According to r2SCAN+rVV10, AuInSTe (R3m) has a mean density of states in a window of roughly ±0.2 eV centred on E<sub>F</sub> of 0.048 states/eV per atom.
At the DFT-PBE level, MgZnO2 (P-4m2) (-1.6% biaxial strain in the (110) plane) shows an a of 3.288 Å, a lattice parameter c of 4.490 Å, a calculated density of 4.166 g/cm^3, a mean nearest-neighbour (NN) spacing of 1.985 Å, a shortest Zn nearest-neighbour distance of 2.001 Å and a maximum first-shell Zn–neighbour separation r<sub>max</sub> of 2.001 Å.
According to DFT-PBE, Al<sub>9</sub>HfTaTi (Fmm2) has a calculated density of 5.485 g/cm^3, a mean nearest-neighbour (NN) spacing of 2.720 Å, an a of 5.484 Å, a unit-cell edge length b of 8.719 Å, a lattice parameter c of 16.46 Å and a mean distance d<sub>avg</sub> of the 12 nearest atoms from the Hf site of 2.873 Å.
At the GFN1-xTB (tight binding) level, SnGe (Imm2) shows a volume of 28 Å³ per atom.
At the r2SCAN+rVV10 level, GeBiSb3Te7 (P3m1) (+1.5% biaxial strain in the (0001) plane) shows a (0001) out-of-plane strain of -1.665 %.
At the DFT-PBEsol level, GeO<sub>6</sub>SnZn<sub>2</sub> (R3) shows an E<sub>form</sub> of -1.6 eV per atom.
According to DFT-PBEsol, Ag<sub>5</sub>In<sub>3</sub>O<sub>4</sub> (Cm) has an E<sub>form</sub> of -0.2 eV per atom.
According to PET-OMat-S (machine-learned potential), AuBiIP (R3m) (remark: doubtful: it relaxed to a cell whose proportions differ from the given one's by over 8%) has a VRH shear modulus G of 9.42 GPa, a Young's modulus E in the Hill approximation of 24.36 GPa, a single-crystal elastic constant C11 of 52.73 GPa, a single-crystal elastic constant C12 of 36.11 GPa, a single-crystal elastic constant C13 of 5.66 GPa and a single-crystal elastic constant C33 of 17.73 GPa.
According to DFT-PBEsol, FeMnNi<sub>5</sub>Pt (Immm) has an a of 5.064 Å, a unit-cell edge length b of 5.065 Å, a lattice parameter c of 7.140 Å, a calculated density of 10.87 g/cm^3, a mean nearest-neighbour (NN) spacing of 2.528 Å and a shortest Ni nearest-neighbour distance of 2.528 Å.
At the DFT (LDA) level, M'-type yttrium orthotantalate (+2.4% equibiaxial strain in (010), other strain components zero) shows a calculated direct band gap of 4.200 eV. As measured, unstrained YTaO4 (C2/c) has a band gap of 5.0 eV (transmittance).
At the SCC-DFTB (tight binding) level, C (Fd-3m) shows a volume of 6 Å³ per atom. Measurements on it find a volume of 5.67 Å³/atom (diffraction).
According to GFN1-xTB (tight binding), AlAs<sub>4</sub>Ga<sub>3</sub> (P3m1) has a volume of 23 Å³ per atom.
At the DFT (LDA) level, MgCd2Zn3O6 (Cm) (remark: doubtful: it includes the strain energy of another functional's geometry) shows an E<sub>form</sub> of -1.6 eV per atom.
At the GW (G₀W₀@PBE) level, Cs<sub>2</sub>F<sub>6</sub>InRb (Fm-3m) shows a calculated direct band gap of 8.785 eV.
At the RPBE level, Br<sub>4</sub>CoCr (Cmmm) (under 2 GPa pressure) shows a magnetic moment per atom of 0.2 μ_B/atom.
According to HSE06@PBE, cadmium dichloride (R-3m) (+4.5% shear deformation between [1-100] and [0001]) has a calculated VBM–CBM gap of 4.7 eV. In the lab, unstrained CdCl2 (R-3m) shows a band gap of 6.4 eV (single crystal, near-normal-incidence reflectance).
At the DFT-PBEsol level, Ta<sub>2</sub>W<sub>3</sub> (Fmmm) shows a mean density of states in a window of roughly ±0.2 eV centred on E<sub>F</sub> of 0.565 states/eV per atom.
According to GLLB-SC, KLiTa2O6 (R3) (+2.4% biaxial strain in the (0001) plane) has a calculated VBM–CBM gap of 5.0 eV.
According to DFT-PBEsol, chalcopyrite magnesium silicon arsenide (remark: doubtful) has a mean electronic dielectric constant ε<sub>∞</sub> of 10.29 and a mean long-wavelength refractive index of 3.208.
According to MACE-MPA-0 (machine-learned potential), Ag<sub>2</sub>CuMn (P4/mmm) (remark: not the ground state) has a volume of 16 Å³ per atom.
According to r2SCAN+D3(BJ), aluminium arsenide (Cmcm) has a calculated VBM–CBM gap of 0.0 eV. In experiments on AlAs (cubic, F-43m), the band gap is 2.16 eV (indirect).
According to PET-OMAD-S (machine-learned potential), copper(I) tetrathiophosphate (Pmc2<sub>1</sub>) has a largest normal-mode wavenumber at the simulation cell's Brillouin-zone center of 474.2 cm⁻¹ and an energy per atom referenced to the Pmn21 atomic arrangement of 116.4 meV atom⁻¹.
According to PBE+D3(BJ), AlBN2 (P-3m1) has a m<sub>e</sub>* of 0.86 mₑ.
At the DFT-r2SCAN level, LaPt<sub>5</sub> (P6/mmm) (+1.8% shear deformation between [1-100] and [11-20]) shows an elastic strain energy of 1.239 meV atom⁻¹ and a σ<sub>shear</sub> of 1.185 GPa.
At the SCAN level, PtRuS<sub>4</sub> (Cmmm) shows a mean density of states in a window of roughly ±0.2 eV centred on E<sub>F</sub> of 0.811 states/eV per atom.
At the DFT-HSE06 level, rutile SnO2 (P42/mnm) shows a calculated direct band gap of 2.351 eV. In the lab, SnO2 (P42/mnm) shows a band gap of 3.5 eV (approximate).
According to DFT-PBE, FeGa<sub>2</sub>Te<sub>4</sub> (P-42m) (under 1.5 GPa pressure) has a magnetic moment per atom of 0.0 μ_B/atom.
According to DFT-PBE, Ag<sub>3</sub>CsO<sub>2</sub> (P-3m1) has an E<sub>form</sub> of -0.4 eV per atom.
According to MACE-MPA-0+D3(BJ) (machine-learned potential), AgCl<sub>2</sub>Li (R-3m) (ε_[0001] = -1%, uniaxial) has an elastic strain energy of 0.237 meV atom⁻¹ and a stress along the uniaxial loading direction (positive for tension) of -0.400 GPa.
According to DFT-PBE, zinc-blende GeSi (F-43m) (remark: without LO-TO splitting) has an ω<sub>max</sub>(Γ) of 399 cm⁻¹. Experiment gives Si0.5Ge0.5 (diamond-type random alloy, Fd-3m) a highest zone-centre phonon of 490 cm⁻¹ (film, 300 K, Raman scattering).
According to rigid-ion Morse (force field), Mg<sub>2</sub>O<sub>6</sub>SiSn (R3) has a single-crystal elastic constant C44 of 51.62 GPa, a polycrystalline Poisson's ratio ν (Hill average) of 0.302, a polycrystalline longitudinal sound velocity of 7.477 km s⁻¹, a transverse acoustic velocity v<sub>T</sub> in polycrystalline form of 3.980 km s⁻¹ and a Θ<sub>D</sub> (elastic) of 608.2 K.
At the DFT (LDA) level, Ag<sub>3</sub>Hg (Pm-3m) (lattice fixed to that of HgTi<sub>3</sub>) shows a single-crystal elastic constant C44 of 56.57 GPa, a polycrystalline Poisson's ratio ν (Hill average) of 0.392, a polycrystalline longitudinal sound velocity of 3.921 km s⁻¹, a transverse acoustic velocity v<sub>T</sub> in polycrystalline form of 1.651 km s⁻¹ and a Θ<sub>D</sub> (elastic) of 218.6 K.